Computed values

According to r2SCAN+rVV10, monoclinic ordered Sr0.5Ca0.5Cu2O3 (P21/m, No. 11) has a formation energy of -1.55 eV/atom.
According to DD-r2SCANH, C14H8S2 (P21/c) has a calculated band gap of 4.52 eV. In the lab, it shows an optical gap of 3.25 eV (powder, absorption edge in diffuse reflectance).
At the DFT (PBEsol) level, cubic VRu3 (Pm-3m, No. 221) shows an elastic constant C44 of 200.4 GPa, a Poisson's ratio (Hill average) of 0.287, a longitudinal speed of sound in a polycrystal of 6.780 km/s, a transverse speed of sound in a polycrystal of 3.707 km/s and an elastic Debye temperature of 519.9 K.
According to DFT (PBEsol), tetragonal MnAg5Al (P4/mmm, No. 123) has a formation energy of 0.18 eV/atom.